GGA-PBEsol run on LuCsSeTe (R3m) finished: incompressibility = 35 GPa
r²SCAN run on YSc5C4 (C2/m) finished: D(E) averaged from about 0.4 eV below to about 0.4 eV above E_F = 0.378 states/eV per atom, Γ-point frequency of the computational cell's topmost phonon branch = 630.5 1/cm, alloy formation enthalpy from the P-3m1 parent compounds Y3C2 and Sc3C2 = 32.95 meV atom⁻¹
AM05 run on Zr6CN5 (R32), in the Nb6CN5 lattice finished: D(E) averaged from about 0.4 eV below to about 0.4 eV above E_F = 0.519 states/eV per atom
MACE-MPA-0+D3(BJ) (machine-learned potential) run on In2TeS4 (C2/m), (001) biaxial strain, ε_∥ = -2.25%, ε_⊥ = 0 (remark: without LO-TO splitting) finished: maximum zone-center phonon frequency (no LO-TO splitting) = 344 1/cm
HSE06+D3 run on CdPb2I6 (P-31m), at 6 gigapascals finished: unit-cell parameter a = 7.271 angstrom, c lattice constant = 6.512 angstrom, D_calc = 7.175 g/cc, average nearest-neighbor distance = 2.986 angstrom, shortest I–X distance (X in the first shell) = 2.955 angstrom, longest I bond length in the first coordination shell = 3.098 angstrom
PET-OMAD-S (machine-learned potential) run on GaAlSe5 (I-4), at 0.5 gigapascals finished: average volume per atom = 23.2 A^3/atom
vdW-DF3-opt1 run on KTlO (R-3m) finished: m_e* = 0.29 m0
Stillinger-Weber (force field) run on zinc-blende CdS, -1% axial strain in the [001] direction finished: average volume per atom = 24.7 A^3/atom [lab value: unstrained CdS (F-43m): volume = 24.81 Å³/atom (diffraction)]
r²SCAN run on Ti3NbCN3 (Pmm2) finished: formation enthalpy = -1.58 eV atom⁻¹
r²SCAN run on AgYMg2 (F-43m) finished: average volume per atom = 22.2 A^3/atom
r²SCAN+rVV10 run on NbCaB4 (P6/mmm) finished: formation enthalpy = -0.61 eV atom⁻¹
rVV10 run on SnAs2Se2Te2 (R3m), in the SnSb2Se2Te2 lattice finished: calculated E_g = 0.00 eV